Formula & Symmetry & Case & Functional & Remark & Mean atomic volume [Å³ per atom] & experiment \\
\hline
tetragonal Ba2NiP2 & #139 & at 1 GPa & r2SCAN & - & 31 & - \\
orthorhombic AlCo2Fe4Hf4In3Rh2 & #42 & - & r2SCAN & - & 15 & - \\
hexagonal Ni3Si2Y & #191 & - & PBEsol & - & 14 & - \\
orthorhombic MgO6Ta2 & #65 & - & PBEsol & - & 11 & MgO6Ta2 (P42/mnm): volume = 11.38 Å³/atom (diffraction) \\
fcc Rh & - & - & PBEsol & - & 14 & volume = 13.75 Å³/atom (diffraction) \\
monoclinic C6H7NS3 & #11 & - & HSE06+D3 & - & 12 & - \\
ZnNi3S4 & P-43m & - & WC & - & 16 & - \\
rhombohedral Co3CuTaW & #160 & - & r²SCAN+rVV10 & - & 13 & - \\
Pb2Cd4Se3Te3 & Cm & - & PBEsol & - & 32 & - \\
tetragonal ordered PbTe0.5S0.5 & #123 & - & SCAN & - & 31 & - \\
tetragonal Al2AsBP2 & #119 & - & WC & - & 18 & - \\
Pb4Ge3Sn & Cmm2 & - & MACE-MPA-0 (machine-learned potential) & doubtful: it relaxed to a cell whose proportions differ from the given one's by over 8% & 34 & - \\
rhombohedral GaHf2N & #166 & - & PET-OMat-S (machine-learned potential) & - & 16 & - \\
monoclinic Se3TeTiZr & #8 & -3% biaxial strain in the (100) plane & rev-vdW-DF2 & - & 24 & - \\
orthorhombic Al3Co2Fe7 & #71 & Immm order with 67% unlike pairs & PBEsol & - & 11 & - \\
CdHg5S2Se4 & P1 & - & Stillinger-Weber (force field) & - & 27 & - \\
AgInTe2 & Pmc21 & - & SevenNet-l3i5 (machine-learned potential) & - & 35 & AgInTe2 (I-42d): volume = 33.02 Å³/atom (diffraction) \\
tetragonal CuNiTi4 & #123 & - & r2SCAN & - & 15 & - \\
monoclinic Cd3Hg3S3Se2Te & #8 & - & Stillinger-Weber (force field) & - & 27 & - \\
monoclinic Ge5SnTe6 & #10 & - & r2SCAN & - & 28 & - \\
hexagonal Hf6RhSn2 & #189 & - & r2SCAN & - & 21 & - \\
triclinic C6H12Se2 & #2 & at 2 GPa & PET-MAD-S 1.6+D3(BJ) (machine-learned potential) & - & 9 & - \\
anticotunnite GeMg2 & - & -1.6% biaxial strain in the (001) plane & LDA & - & 19 & - \\
rhombohedral Ag4Ni3Rh & #160 & - & PET-OMat-S (machine-learned potential) & - & 15 & - \\
orthorhombic LuNO2Si & #74 & - & SevenNet-l3i5 (machine-learned potential) & - & 9 & - \\
MgO3Si post-perovskite & - & at 3 GPa & r2SCAN & - & 8 & MgO3Si (Pbca) at ambient pressure: volume = 10.43 Å³/atom (diffraction) \\
cubic O3TiV & #221 & - & PET-OMat-S (machine-learned potential) & not the ground state & 11 & - \\
Hg4Zn3Te7 & R3m & R3m order with 29% unlike pairs & PET-OMAD-S (machine-learned potential) & - & 32 & - \\
trigonal Ir2Ni & #164 & -0.75% biaxial strain in the (11-20) plane & N12 & - & 13 & - \\
Pt4Cu2InGa & I4/mmm & - & PET-OMat-S (machine-learned potential) & - & 15 & - \\
Mg3S2Se & Cc & - & HSE06 & - & 24 & - \\
trigonal Cd3HgSeTe3 & #156 & - & HSE06 & - & 34 & - \\